Task: estimate the r²SCAN+U result for CuMg2V2O8 (P21/c).
Answer: incompressibility 114 GPa

Task: estimate the DFT (r2SCAN) result for Sc5Co (Cmcm, no. 63).
Answer: E_form -0.05 eV atom⁻¹

Q: What does DFT (r2SCAN) give for Y3NiAlS7 (P6_3, no. 173)?
A: The density is 3.92 g/cm3, the formation energy ΔEcp relative to the most competing phases is 4 meV atom⁻¹ and the cohesion energy is 5.29 eV atom⁻¹.

Q: What does DFT (r2SCAN) give for AlSI (P2_1/c, no. 14)?
A: The density is 3.27 g/cm3, the formation energy ΔEcp relative to the most competing phases is 35 meV atom⁻¹ and the cohesion energy is 3.63 eV atom⁻¹.

Task: estimate the DFT (r2SCAN) result for pyrochlore Ca2Ir2O7.
Answer: density 7.24 g/cm3, formation energy ΔEcp relative to the most competing phases -13 meV atom⁻¹, cohesion energy 5.28 eV atom⁻¹ and density of states at the Fermi level 0.44 per eV per atom

Task: estimate the r²SCAN+rVV10 result for AgCdInS3 (Cc).
Answer: modulus of rigidity 14 GPa and modulus of elasticity in tension 39 GPa

Q: What does G0W0@HSE06 with spin-orbit coupling give for IrSbTe (P2_13, no. 198)?
A: The signed inversion gap at the G0W0 level (negative when bands are inverted) is 1.76 eV.

In the lab, BaIBr (Pnma) shows a density of 5.2 g/cm³ (single crystal, Eu-doped).
Q: What does r²SCAN+rVV10 give for BaIBr (barium bromoiodide) (Pnma, no. 62)?
A: The density is 5.16 g/cm3, the formation energy ΔEcp relative to the most competing phases is -46 meV atom⁻¹ and the cohesion energy is 4.09 eV atom⁻¹.

Q: What does DFT (r2SCAN) give for the (150) LaPtSi2 surface (Cmcm, no. 63)?
A: The surface energy per unit area is 1.30 J m-2.

Task: estimate the DFT (r2SCAN) result for LaZn3Al (I4mm, no. 107).
Answer: magnetic moment 0.00 μB per atom

Task: estimate the DFT (r2SCAN) result for Mo2AsS2 (P21/m).
Answer: E_form -0.67 eV atom⁻¹

Task: estimate the the RPA on formation and cohesion (on r²SCAN's orbitals) result for Ir2Si (Pnma).
Answer: RPA cohesive energy 6.77 eV atom⁻¹ and RPA energy of formation ΔEf -0.45 eV atom⁻¹

Q: What does r²SCAN+rVV10 give for the (100) chalcopyrite cadmium tin phosphide surface (I-42d, no. 122)?
A: The surface energy per unit area is 0.85 J m-2.

Q: What does the relaxation of a second structure type (r²SCAN) give for half-Heusler ScAuSn (F-43m, no. 216)?
A: The DFT bandgap change ΔEg on going to the ZrBeSi-type phase is -0.23 eV and the relative volume change on going to the ZrBeSi-type phase is -8.3 %.

Q: What does HSE06+D3 give for Cd3Zn2TeSe4 (P1, no. 1)?
A: The B (HSE06) is 59 GPa, the shear modulus calculated with the HSE06 hybrid functional is 20 GPa, the Young's modulus calculated with HSE06 is 53 GPa, the average sound velocity is 2.071 km s⁻¹ and the G_min is 11.1 GPa.

Task: estimate the r²SCAN+U result for alpha-manganese molybdate.
Answer: magnetic moment 0.00 μB per atom

Task: estimate the DFT (r2SCAN) result for TmPt2B (P6_222, no. 180).
Answer: density 14.90 g/cm3, formation energy ΔEcp relative to the most competing phases -72 meV atom⁻¹ and density of states at the Fermi level 0.19 per eV per atom

Task: estimate the the RPA on formation and cohesion (on r²SCAN's orbitals) result for Co5Al6 (P-3m1, no. 164).
Answer: RPA cohesive energy 4.11 eV atom⁻¹

When Li2SnS3 (C2/c) is measured, the band gap is 2.38 eV.
Task: estimate the HSE06, with r²SCAN's spin-orbit correction result for Li2SnS3 (C2/c, no. 15).
Answer: calculated energy gap of the cell's light-absorbing material 2.30 eV

Q: What does diffusion Monte Carlo on cohesion (with LDA's fixed nodes, against r²SCAN+rVV10) give for Ba3SiO5 (tribarium silicate) (I4/mcm, no. 140)?
A: The ΔE_coh (DMC − DFT) is -0.24 eV atom⁻¹.

Q: What does DFT (r2SCAN) give for perovskite sodium magnesium hydride?
A: The density is 1.52 g/cm3, the formation energy ΔEcp relative to the most competing phases is -16 meV atom⁻¹ and the cohesion energy is 2.26 eV atom⁻¹.

Task: estimate the DFT (r2SCAN) result for La2Co2O3Se2 (I4/mmm, no. 139).
Answer: modulus of rigidity 47 GPa and modulus of elasticity in tension 119 GPa

Q: What does r²SCAN+rVV10 give for Hg3AsBr3 (Pnma, no. 62)?
A: The magnetic moment is 0.00 μB per atom.

Q: What does r²SCAN+rVV10 give for Zn2HfO4 (C2/m, no. 12)?
A: The E_form is -2.53 eV atom⁻¹.